DFT results

SevenNet-0 (machine-learned potential) run on GaNbO4 (Pmc2_1) finished: lowest Γ-point phonon frequency excluding acoustic modes (imaginary reported as negative) = 39.30 cm-1
optB88-vdW run on ReSSe (R3m) finished: lowest Γ-point phonon frequency excluding acoustic modes (imaginary reported as negative) = 160.8 cm-1
SevenNet-0 (machine-learned potential) run on CoPdSi2 (P2_1) finished: lowest Γ-point phonon frequency excluding acoustic modes (imaginary reported as negative) = 93.20 cm-1
MACE-MPA-0+D3(BJ) (machine-learned potential) run on LuInAl2O6 (Cm) finished: lowest Γ-point phonon frequency excluding acoustic modes (imaginary reported as negative) = 66.90 cm-1
PET-OMat-S (machine-learned potential) run on Sr2MnVO6 (P4/mmm) finished: lowest Γ-point phonon frequency excluding acoustic modes (imaginary reported as negative) = -292.4 cm-1
DFT-LDA run on ordered W0.5Mo0.5S2 (P-6m2), (0001) biaxial strain, ε∥ = +2%, ε⊥ = 0 finished: lowest Γ-point phonon frequency excluding acoustic modes (imaginary reported as negative) = 34.32 cm-1
DFT (PBEsol) run on Li3N (P6/mmm), +1% [0001] uniaxial strain, lateral dimensions fixed (remark: doubtful) finished: lowest Γ-point phonon frequency excluding acoustic modes (imaginary reported as negative) = -99.45 cm-1, average high-frequency dielectric constant = 5.997, zero-frequency electronic refractive index (directional average) = 2.449; vs measured: unstrained Li3N (P6/mmm): refractive index 2.12 (at 589 nm)
Stillinger-Weber (force field) run on ordered CdSe0.5Te0.5 (P-4m2) finished: lowest Γ-point phonon frequency excluding acoustic modes (imaginary reported as negative) = 88.54 cm-1
PBE+D3(BJ) run on WS2 (P63/mmc), -3% biaxial strain in the (0001) plane finished: lowest Γ-point phonon frequency excluding acoustic modes (imaginary reported as negative) = 30.98 cm-1, average high-frequency dielectric constant = 11.55, zero-frequency electronic refractive index (directional average) = 3.399; vs measured: unstrained WS2 (3R, R3m): electronic permittivity 19 (in the basal plane, 298 K, derived from reflectance at 0.83 um); unstrained WS2 (layered, uniaxial, P63/mmc): refractive index 2.44 (at 1550 nm, along c, spectroscopic ellipsometry)
PET-MAD-S 1.6 (machine-learned potential) run on Ag5Ti2F13 (C2/m) finished: lowest Γ-point phonon frequency excluding acoustic modes (imaginary reported as negative) = 39.19 cm-1
PET-OMat-S+D3(BJ) (machine-learned potential) run on InGa3S4 (P3m1) finished: lowest Γ-point phonon frequency excluding acoustic modes (imaginary reported as negative) = 23.60 cm-1
PET-OMat-S (machine-learned potential) run on RuFe3Sn4 (R3) finished: lowest Γ-point phonon frequency excluding acoustic modes (imaginary reported as negative) = 70.04 cm-1
DFT (PBE) run on Pb2SnTiO6 (R3m), +2% biaxial strain parallel to (0001) finished: lowest Γ-point phonon frequency excluding acoustic modes (imaginary reported as negative) = -84.12 cm-1, average high-frequency dielectric constant = 6.658, zero-frequency electronic refractive index (directional average) = 2.580, signed birefringence (nε − nω) = -0.060
GFN1-xTB (tight binding) run on ordered Si0.5Ge0.5 (Fmmm) finished: lowest Γ-point phonon frequency excluding acoustic modes (imaginary reported as negative) = 86.15 cm-1
rVV10 run on Ti2CS2 (I4/mmm) finished: lowest Γ-point phonon frequency excluding acoustic modes (imaginary reported as negative) = 138.0 cm-1
DFT (r2SCAN) run on Pb2HfTiO6 (I4mm), under 5 GPa finished: lowest Γ-point phonon frequency excluding acoustic modes (imaginary reported as negative) = -51.18 cm-1, average high-frequency dielectric constant = 6.233, zero-frequency electronic refractive index (directional average) = 2.497, signed birefringence (nε − nω) = -0.041
DFT (PBEsol) run on Sr4As2O (I4/mmm), -1.5% [110] uniaxial strain finished: lowest Γ-point phonon frequency excluding acoustic modes (imaginary reported as negative) = -35.70 cm-1
DFT (PBE) run on PbZrO3 (P4mm) finished: lowest Γ-point phonon frequency excluding acoustic modes (imaginary reported as negative) = -51.37 cm-1, average high-frequency dielectric constant = 6.017; vs measured: PbZrO3 (Pbam): electronic permittivity 4.8
GFN1-xTB (tight binding) run on B3N2P (Imm2), strained +1.5% in shear between [001] and [100] finished: lowest Γ-point phonon frequency excluding acoustic modes (imaginary reported as negative) = 352.1 cm-1
CHGNet 0.3.0 (machine-learned potential) run on Ti2InC MAX phase, under 3 GPa finished: lowest Γ-point phonon frequency excluding acoustic modes (imaginary reported as negative) = 43.02 cm-1
GFN1-xTB (tight binding) run on Bi5AsSe3Te3 (P3m1) finished: lowest Γ-point phonon frequency excluding acoustic modes (imaginary reported as negative) = -79.32 cm-1
MACE-MPA-0 (machine-learned potential) run on Zr3Si3N8 (P-6) finished: lowest Γ-point phonon frequency excluding acoustic modes (imaginary reported as negative) = -211.9 cm-1
DFT (PBE) run on CsInBrF2 (Imm2) finished: lowest Γ-point phonon frequency excluding acoustic modes (imaginary reported as negative) = -26.97 cm-1, average high-frequency dielectric constant = 3.099
PET-OMAD-S (machine-learned potential) run on SnAs2Te4 (I-4m2) finished: lowest Γ-point phonon frequency excluding acoustic modes (imaginary reported as negative) = -105.6 cm-1
non-SCC DFTB+LJ (tight binding) run on BN, sheet, +2.4% uniaxial strain along a shortest lattice vector finished: lowest Γ-point phonon frequency excluding acoustic modes (imaginary reported as negative) = 709.0 cm-1
DFT (PBEsol) run on InScN2 (P3m1) finished: lowest Γ-point phonon frequency excluding acoustic modes (imaginary reported as negative) = 121.6 cm-1, average high-frequency dielectric constant = 6.921
DFT (PBEsol) run on Al3Mn (Pm-3m) finished: lowest Γ-point phonon frequency excluding acoustic modes (imaginary reported as negative) = 203.8 cm-1
PET-MAD-S 1.6 (machine-learned potential) run on Au4NF (P-43m), under 2.5 GPa finished: lowest Γ-point phonon frequency excluding acoustic modes (imaginary reported as negative) = 14.90 cm-1
AIREBO (force field) run on C, free-standing 2D crystal, -0.5% in-plane uniaxial strain perpendicular to the shortest lattice vector finished: lowest Γ-point phonon frequency excluding acoustic modes (imaginary reported as negative) = 514.1 cm-1
SevenNet-l3i5 (machine-learned potential) run on K5AgTe3 (P-62m) finished: lowest Γ-point phonon frequency excluding acoustic modes (imaginary reported as negative) = 32.63 cm-1
DFT (PBEsol) run on NiAs-type ZrTe (P63/mmc) finished: lowest Γ-point phonon frequency excluding acoustic modes (imaginary reported as negative) = 129.1 cm-1
DFT (r2SCAN) run on Li2CdSnS4 (Pmn2_1), +2.4% biaxial strain parallel to (001) finished: lowest Γ-point phonon frequency excluding acoustic modes (imaginary reported as negative) = 44.22 cm-1, average high-frequency dielectric constant = 4.539, zero-frequency electronic refractive index (directional average) = 2.130